We ran r²SCAN+rVV10 on Ge1 Sb1 Te3 [R3m] (uniaxial [1-100] strain of -2.4%) (remark: without LO-TO splitting) and found that its highest Γ-point phonon frequency is 195 cm⁻¹.
We ran r2SCAN on Mo2 Ni1 Pt1 [Pmmm] and found that its DOS within ~0.2 eV of EF is 0.769 states/eV per atom, its average band velocity magnitude at EF is 3.800 10⁵ m/s, its shear modulus (VRH average) is 105.3 GPa, its Young's modulus (Voigt–Reuss–Hill average) is 280.0 GPa, its Poisson's ratio (Voigt–Reuss–Hill average) is 0.329 and its longitudinal wave speed cL in a polycrystal is 5.621 km/s.
When Li1 O4 Sb1 Zn1 [I-4] is calculated with HSE06 (remark: without LO-TO splitting), the highest Γ-point phonon frequency is 759 cm⁻¹.
We ran r2SCAN on In3 Ni2 [P-3m1] (+1.6% strain along [11-20], no Poisson relaxation) (remark: without LO-TO splitting) and found that its highest Γ-point phonon frequency is 206 cm⁻¹.
We ran PBEsol on Ta [Im-3m] (+2.4% strain along [111], no Poisson relaxation) and found that its DOS within ~0.2 eV of EF is 1.381 states/eV per atom, its average band velocity magnitude at EF is 5.820 10⁵ m/s, its direction-averaged Drude plasma frequency is 8.858 eV, its free-carrier plasma energy in the ab plane is 8.856 eV, its Drude plasma energy ħω_p along the c axis is 8.862 eV and its orientation-averaged ρλ product is 4.204 10⁻¹⁶ Ω m². In the lab, unstrained Ta (Im-3m) shows a plasma energy of 6.2 eV and a plasma energy of 7.2 eV (295 K, Drude fit).
When Pd5 Ta1 [Cmmm] is calculated with PBEsol, the θD from the mean sound velocity is 352.3 K.
When Cu2SiS3 [Cmc21] is calculated with PET-OMat-S (machine-learned potential), the heat of formation is -0.4 eV atom⁻¹.
We ran HSE06 on Ag4 Sr1 [I4/mmm] and found that its lowest Γ-point phonon frequency excluding acoustic modes (imaginary reported as negative) is 24.11 cm⁻¹.
We ran HSE06 on Cd2 S3 Zn1 [P63mc] and found that its lowest Γ-point phonon frequency excluding acoustic modes (imaginary reported as negative) is 29.04 cm⁻¹.
When Ba1 Co1 In3 [Pm-3m] is calculated with SOGGA, the mean atomic volume is 24 Å3/atom.
We ran PBEsol on ZnC4H4S4 [C2] (remark: without LO-TO splitting) and found that its highest Γ-point phonon frequency is 2970 cm⁻¹.
When B3As2Sb [Imm2] (+1.2% biaxial strain in the (010) plane) is calculated with r2SCAN, the first-shell B bond distance (max.) is 2.280 Å and the ε⊥ (normal to the (010) plane) is -0.317 %.